Computed values

cubic PbCsCl3 was studied in r²SCAN (remark: doubtful: it includes the strain energy of another functional's geometry), where its enthalpy of formation equals -1.8 eV/atom.

SnMg4SiO8 (F-43m, #216) was studied in PBEsol, where its enthalpy of formation equals -2.6 eV/atom.

NaAsF4 (R-3m, #166) was studied in PET-MAD-S 1.6+D3(BJ) (machine-learned potential), where its enthalpy of formation equals -2.3 eV/atom.

Within SevenNet-l3i5 (machine-learned potential), AlScY2O6 (R-3, #148) is found to have an enthalpy of formation of -3.4 eV/atom.

Within MACE-MPA-0 (machine-learned potential), Ti2HfSi3C6 (P31m, #157) is found to have an enthalpy of formation of -0.1 eV/atom.

Sn2CSi5 (Cmm2, #35) was studied in PBE, where its enthalpy of formation equals 0.4 eV/atom.

In2PN (P3m1, #156) was studied in r²SCAN, where its enthalpy of formation equals -0.1 eV/atom.

Within LDA, ReMoSe4 (P-6m2, #187) (remark: doubtful: it includes the strain energy of another functional's geometry) is found to have an enthalpy of formation of -0.4 eV/atom.

Within PET-OMAD-S (machine-learned potential), TaTiSi2 (P-6m2, #187) is found to have an enthalpy of formation of -0.5 eV/atom.

Experiment gives Cu2GeS3 (Cc) a formation enthalpy of -213.7 kJ/mol (298 K, EMF with Cu4RbCl3I2 solid electrolyte). monoclinic Cu2GeS3 (Cc, #9) was studied in PET-OMat-S+D3(BJ) (machine-learned potential), where its enthalpy of formation equals -0.4 eV/atom.

PbTi2Sr3O9 (P4/mmm, #123) was studied in r²SCAN (remark: doubtful: it includes the strain energy of another functional's geometry), where its enthalpy of formation equals -2.9 eV/atom.

Within MACE-MPA-0 (machine-learned potential), Zn7MgS8 (P3m1, #156) is found to have an enthalpy of formation of -0.9 eV/atom.

Co2PdNi (Pmmm) was studied in r2SCAN+rVV10 (remark: doubtful: it includes the strain energy of another functional's geometry), where its enthalpy of formation equals 0.0 eV/atom.

Nb2SeTe3 (P3m1) was studied in optB88-vdW, where its enthalpy of formation equals -0.5 eV/atom.

GeSiO4 (F-43m, #216) was studied in MACE-MPA-0+D3(BJ) (machine-learned potential), where its enthalpy of formation equals -2.3 eV/atom.

Within PBE+U, Re2MnSr4O12 (R3m, #160) is found to have an enthalpy of formation of -2.7 eV/atom.